DFT results

According to DFT-HSE06, W2Si (P-31m) has an electronic DOS in a window of about ±0.4 eV centered on the Fermi energy of 0.317 states/eV per atom.
According to PET-MAD-S 1.6+D3(BJ) (machine-learned potential), AlGaIn2S2Se2 (Cm) has a volume of 24.5 Å³/atom.
According to rMS-RPBEl, a (10-10)-oriented In3Rh2Sc3 surface (P-62m) (12.8 Å thick layer) (remark: doubtful) has an electronic DOS in a window of about ±0.2 eV centered on the Fermi energy of 0.619 states/eV per atom.
According to mBJ, the As_{Se} defect in OSeZn2 (I-42d) (substitution level 1/8) has a theoretical width of the largest electronic gap close to E_F of 0.814 eV and a theoretical energy gap between occupied and unoccupied states of 0.697 eV.
At the DFT-r2SCAN level, CaIrSn (P4/nmm) shows a cell length a of 4.430 Å, a length of lattice vector c of 7.097 Å, a calculated density of 8.368 g/cm³, a nearest-neighbor distance averaged over all atoms of 2.827 Å and a minimum atomic pair distance r_min of 2.689 Å.
At the rev-vdW-DF2 level, a (110)-oriented InIr4Y5 surface (P4/mmm) (4.7 Å thick layer) (remark: doubtful) shows an electronic DOS in a window of about ±0.2 eV centered on the Fermi energy of 0.561 states/eV per atom.
According to DFT-PBEsol, a (11-20)-oriented MgPb2S3 surface (P-3m1) (12.0 Å thick layer) (remark: doubtful: the cells may differ in a second way, such as a distortion that only some of them made, so their differences needn't come from the stated change) has a theoretical VBM–CBM gap of 1.33 eV.
According to DFT-PBEsol, MoMn2Si (C2/m) has a Debye temperature Θ_D from the average sound velocity of 573.3 K.
At the DFT-PBEsol level, a (001)-oriented InNiO3 surface (Pnma) (7.6 Å thick layer) (remark: doubtful) shows a surface formation energy of 1.32 J/m^2.
At the rVV10 level, a 2D form of HfSe8V2Zr (C2/m) (2 layers thick) shows a work function φ of 5.61 eV.
According to MACE-MPA-0+D3(BJ) (machine-learned potential), the neutral Cu_{i} defect in Mg2S4TeZn3 (Cm) (30-atom supercell, referenced to the pure elements) has a formation energy of 0.66 eV.
At the DFT-PBEsol level, a (100)-oriented CrFeSi2Y surface (I-4m2) (5.8 Å thick layer) shows a work function φ of 4.12 eV.
According to DFT-HSE06, BaGa3Pt (I4mm) (remark: doubtful: it includes the strain energy of another functional's geometry) has a ΔE_f of -0.71 eV per atom.
At the HISS level, the (001) surface of Li2O (P42/mnm) (9.2 Å film) shows an EA of 1.24 eV.
At the HISS level, GaHf2SiTa2 (C2) (remark: doubtful: it includes the strain energy of another functional's geometry) shows an alloy formation enthalpy from the Ima2 parent compounds HfTaGa and HfTaSi of -2.309 meV/atom.
At the r2SCAN+D3(BJ) level, a (001)-oriented AsRhS surface (P213) (11.5 Å thick layer) shows a surface formation energy of 1.54 J/m^2.
At the DFT-PBEsol level, a (10-10)-oriented Co7Ti5 surface (P-3m1) (4.1 Å thick layer) shows a net magnetization of 0.22 μ_B/atom.
According to DFT-r2SCAN, a 2D form of Br6Mn2Pb has a cell length a of 4.003 Å, a unit-cell edge length b of 21.43 Å and a thickness between the outermost atoms of 3.297 Å.
According to DFT-PBEsol, Ge substituting for Al in MgSc2Ru4Al (P4/mmm) (1 in 4) has an electronic DOS in a window of about ±0.4 eV centered on the Fermi energy of 0.975 states/eV per atom.
At the r2SCAN+D3(BJ) level, the Br_{Se} defect in Hf2S4Se2Ti (P-3m1) (substitution level 1/8) shows a substitution energy of -0.18 eV.
According to DFT-HSE06, the (111) facet of ceria (ceric oxide) (Fm-3m) (6.2 Å thick layer) has an ionization energy of 7.14 eV. In the lab, CeO2 (Fm-3m) shows an ionisation energy of 7.7 eV (film, (111) face, photoelectron spectroscopy).
At the TM level, a 2D form of NbS3SeW (Pm) (2 layers thick) (remark: doubtful) shows a work function φ of 5.64 eV.
At the DFT-HSE06 level, a (001)-oriented Fe4ScSi2 surface (P42/mnm) (7.4 Å thick layer) shows a net magnetization of 1.62 μ_B/atom.
At the DFT-r2SCAN level, Ca3ZnO4 (Pmn21) shows a cell length a of 7.629 Å, a unit-cell edge length b of 6.614 Å and a length of lattice vector c of 4.788 Å.
According to DFT-HSE06, Mo4Ta2Ti5W (I4/mmm) has a volume of 16.2 Å³/atom.
According to DFT (LDA), the Ge_{N} defect (4-fold site) in hexagonal magnesium boronitride (substitution level 1/18) has a total spin magnetic moment of the cell of 1 Bohr magnetons and a maximum local spin moment of 0.454 Bohr magnetons.
According to DFT-r2SCAN, the Zr_{Ta} defect (site 3 of 4) in TaW (P-1) (substitution level 1/16) has an electronic DOS in a window of about ±0.4 eV centered on the Fermi energy of 0.712 states/eV per atom.
At the LDA (VWN) level, Pb substituting for Mo in TiMoC2 (R-3m) (1 in 7) shows an electronic DOS in a window of about ±0.4 eV centered on the Fermi energy of 0.345 states/eV per atom.
At the DFT-HSE06 level, the In_{Au} defect in AuRh2Y5 (Fmmm) (substitution level 1/4) shows a substitution energy of 0.45 eV.
According to MACE-MPA-0 (machine-learned potential), CrMnNi4 (Amm2) has an incompressibility of 143 GPa.
At the DFT (LDA) level, the (100) surface of BaSrBiF2 (I4mm) (4.1 Å film) shows a surface formation energy of 0.74 J/m^2.
At the DFT-PBEsol level, BeCd3Se2Te2 (Cmm2) shows a transverse acoustic velocity v_T in polycrystalline form of 1.828 km/s and a Debye temperature Θ_D from the average sound velocity of 201.7 K.